Calculations on WN (No. 194) with optB86b-vdW yield a N(E) within ~0.2 eV of EF of 0.408 states/eV per atom and an average band velocity magnitude at EF of 7.941 10⁵ m/s. Calculations on Hg2SSe (P-4m2) with AM05 yield a bulk elastic modulus of 52 GPa. Calculations on BeAl (No. 187) (8 GPa) with revPBE yield a computed bandgap energy of 0.00 eV. Experimentally, PbTiO3 (P4mm) has a volume of 12.66 Å³/atom (90 K, diffraction). Calculations on tetragonal PbTiO3 (No. 99) with PET-MAD-S 1.6 (machine-learned potential) (remark: doubtful: it relaxed to a cell whose proportions differ from the given one's by over 8%) yield a volume per atom of 13.0 A^3/atom. With GGA-PBE, we obtain for Zn4WO7 (F-43m) (-1% biaxial strain in the (111) plane) (remark: doubtful: it includes the strain energy of another functional's geometry) a strain energy Es of 12.59 meV per atom. Calculations on Hf2TaNi2Si3 (No. 8) with GGA-PBEsol yield a formation energy per atom of -0.88 eV/atom. Calculations on NbV2MoS6 (No. 146) (+1% biaxial strain parallel to (0001)) with GGA-PBEsol yield a N(E) within ~0.2 eV of EF of 0.658 states/eV per atom, a degree of spin polarisation around EF of 21.93 %, a largest local spin magnetic moment μ_spin of 0.617 μ_B, a strain energy Es of 0.623 meV per atom and a direction-averaged in-plane stress σip (positive for tension) of 0.905 GPa. Calculations on AlBN2 (Pmma) with SCAN (remark: doubtful: it includes the strain energy of another functional's geometry) yield a formation energy per atom of -1.00 eV/atom. Calculations on Cu2GeHfO4 (No. 164) with r²SCAN yield a volume per atom of 13.6 A^3/atom. Calculations on a sheet of ScSbS3 with PBEsol+SOC (remark: doubtful) yield an electron affinity of 4.26 eV. With GGA-PBEsol, we obtain for ordered In1.5Ga0.5O3 (No. 155) (+2.25% biaxial strain parallel to (10-10)) a volume per atom of 12.3 A^3/atom. With optB88-vdW, we obtain for HfPtS4 (No. 10) (biaxially strained by -3.6% in the (100) plane, cell otherwise fixed) a computed min. direct gap of 0.834 eV. With r²SCAN, we obtain for Cd3SeTe2 (No. 44) a computed bandgap energy of 1.09 eV. Calculations on Ba2MnFeO6 (No. 123) (biaxially strained by +3% in the (001) plane, cell otherwise fixed) with GGA-PBEsol yield an average distance from each atom to its closest neighbor of 2.130 Å, a shortest Ba–X distance (X in the first shell) of 2.789 Å and a first-shell Ba bond distance (max.) of 2.831 Å. As measured, CdS (F-43m) has a volume of 24.81 Å³/atom (diffraction). With LDA, we obtain for CdS (P63mc) a volume per atom of 24.4 A^3/atom. Calculations on Al3RhN (No. 221) with GGA-PBE yield a bulk elastic modulus of 163 GPa.